{"compound": "Fe2Ni3Zn", "space_group": "P4/mmm", "method": "r2SCAN meta-GGA", "remark": "doubtful: it includes the strain energy of another functional's geometry", "E_form [eV per atom]": -0.1}
{"compound": "tetragonal NbP", "space_group": "I41md", "method": "DFT (PBE)", "remark": "doubtful: it includes the strain energy of another functional's geometry", "E_form [eV per atom]": -1.0}
{"compound": "tetragonal ordered Ba3Hf0.5Ti0.5O5", "space_group": "I-42m", "method": "SevenNet-0 (machine-learned potential)", "E_form [eV per atom]": -2.9}
{"compound": "monoclinic Sc2AlIn3N6", "space_group": "Cm", "method": "DFT (PBE)", "remark": "doubtful: it includes the strain energy of another functional's geometry", "E_form [eV per atom]": -0.7}
{"compound": "tetragonal ordered FeS0.5Se0.5", "space_group": "P4mm", "method": "DFT-LDA", "remark": "doubtful: it includes the strain energy of another functional's geometry", "E_form [eV per atom]": -0.5}
{"compound": "stishovite (SiO2)", "space_group": "P42/mnm", "method": "DFT (PBE)", "E_form [eV per atom]": -2.6, "experiment": "formation enthalpy = -874.4 kJ/mol (stishovite, 298 K)"}
{"compound": "monoclinic ordered GeS0.5Se0.25Te0.25", "space_group": "Pm", "system": "sheet, number of layers: 1", "method": "rev-vdW-DF2", "E_form [eV per atom]": -0.1}
{"compound": "monoclinic LiAgBi2I8", "space_group": "C2/m", "method": "r2SCAN meta-GGA", "E_form [eV per atom]": -0.8}
{"compound": "rhombohedral CsLaNF", "space_group": "R3m", "method": "PET-MAD-S 1.6+D3(BJ) (machine-learned potential)", "E_form [eV per atom]": -2.1}
{"compound": "CdZn4S5", "space_group": "R3m", "method": "DFT (PBE)", "remark": "doubtful: it includes the strain energy of another functional's geometry", "E_form [eV per atom]": -0.8}
{"compound": "monoclinic TaMoS2Se2", "space_group": "Cm", "system": "sheet, number of layers: 1", "method": "MS2", "remark": "doubtful: it includes the strain energy of another functional's geometry", "E_form [eV per atom]": -0.9}
{"compound": "monoclinic GaAlSe3", "space_group": "Cm", "method": "PET-MAD-S 1.6+D3(BJ) (machine-learned potential)", "E_form [eV per atom]": -0.8}
{"compound": "cubic MoIr3", "space_group": "Pm-3m", "method": "DFT (PBEsol)", "E_form [eV per atom]": -0.3}
{"compound": "monoclinic HfTa4C5", "space_group": "C2/m", "method": "PET-MAD-S 1.6 (machine-learned potential)", "E_form [eV per atom]": -0.8}
{"compound": "tetragonal WGeSi", "space_group": "I4mm", "method": "DFT (PBE)", "E_form [eV per atom]": -0.1}
{"compound": "tetragonal perovskite NaTaO3", "method": "DFT-LDA", "E_form [eV per atom]": -3.1, "experiment": "NaTaO3 (orthorhombic perovskite, Pnma): formation enthalpy = -1378 kJ/mol (powder, 298 K, oxide melt solution calorimetry with thermochemical cycle)"}
{"compound": "tetragonal ordered Hg0.2Mg0.8Te", "space_group": "I-4", "method": "r2SCAN meta-GGA", "E_form [eV per atom]": -0.9}
{"compound": "orthorhombic TaVH", "space_group": "Fdd2", "method": "DFT-LDA", "remark": "doubtful: it includes the strain energy of another functional's geometry", "E_form [eV per atom]": -0.2}
{"compound": "monoclinic Ti3GeO8", "space_group": "C2/m", "method": "DFT (PBEsol)", "E_form [eV per atom]": -2.8}
{"compound": "beta-LiAl", "space_group": "Fd-3m", "method": "r2SCAN+D3(BJ)", "E_form [eV per atom]": -0.2, "experiment": "formation enthalpy = -48.1 kJ/mol, or -0.249 eV/atom (298 K)"}
{"compound": "monoclinic ordered Al0.5In0.5B3N2P2", "space_group": "Pm", "method": "revPBE+D3", "remark": "doubtful: it includes the strain energy of another functional's geometry", "E_form [eV per atom]": -0.1}
{"compound": "monoclinic ZrTa2Mo3C6", "space_group": "P2/m", "method": "WC", "remark": "doubtful: it includes the strain energy of another functional's geometry", "E_form [eV per atom]": -0.3}
{"compound": "trigonal Cs6Cu2SO", "space_group": "P-3m1", "method": "DFT (PBEsol)", "E_form [eV per atom]": -0.4}
{"compound": "ordered YCI0.5Br0.5", "system": "sheet", "method": "PET-MAD-S 1.6 (machine-learned potential)", "E_form [eV per atom]": -1.3}